Computed values

| formula | symmetry | system | functional | remark | result | experiment |
|---|---|---|---|---|---|---|
| ZrTi2 | P6/mmm | (11-21)-oriented surface | r²SCAN+rVV10 | - | surface energy 2.3 J/m² | - |
| Ba3SrTa2O9 | P63/m | - | r²SCAN | - | volume 17 Å³ per atom | volume = 16.35 Å³/atom (diffraction) |
| ordered Cd0.75Zn0.25O | Pmn21 | - | HSEsol | - | calculated band gap 1.2 eV | Cd0.75Zn0.25O (alloy, Fm-3m): optical gap = 2.8 eV |
| LaPdP | P63/mmc | (10-12)-oriented surface | r²SCAN | on (10−12), with the saddle 0.81 eV below the gas | barrier to splitting gaseous H2S in r2SCAN 0.00 eV | - |
| cementite (Fe3C) | Pnma | - | r²SCAN | - | density 7.75 g/cm³; energy above competing phases 157 meV/atom; cohesive energy 5.25 eV/atom; states at Fermi level 0.59 per eV per atom | density = 7.66 g/cm³ (cementite, specific gravity, phase in cast iron) |
| Bi16CdNi7O48 | C2/m | - | r²SCAN+U | - | bulk modulus 149 GPa | - |
| Nb3B2 | P4/mbm | - | LDA | - | formation energy -0.7 eV per atom | - |
| Magnéli phase V4O7 | - | - | r²SCAN+U | - | capacity on filling it with Li 42 mAh/g | - |
| LiGeAsTe | Pca21 | - | r²SCAN | - | magnetic moment 0.0 μB per atom | - |
| CsAsSe2 | P21/c | (10-2) surface | r²SCAN+rVV10 | - | surface energy 0.3 J/m² | - |
| orthorhombic Mo2C | - | (110)-oriented surface | r²SCAN | - | surface energy 3.0 J/m² | - |
| LiBaN | Pnma | neutral N vacancy, nitrogen chemical potential at its upper limit | r²SCAN | - | formation energy 2.4 eV | - |
| fergusonite SmNbO4 | - | - | TASK | 4f levels left out | calculated excess of the least direct gap over the band gap in TASK 0.14 eV | - |
| Li3AlH6 | R-3 | - | TASK | - | calculated excess of the least direct gap over the band gap in TASK 0.15 eV | - |
| LaCoRuGe2 | I-4m2 | - | r²SCAN | - | density 8.21 g/cm³; energy above competing phases 27 meV/atom; cohesive energy 5.15 eV/atom; states at Fermi level 0.57 per eV per atom | - |
| YOsB2 | Pnma | - | r²SCAN | - | magnetic moment 0.0 μB per atom | - |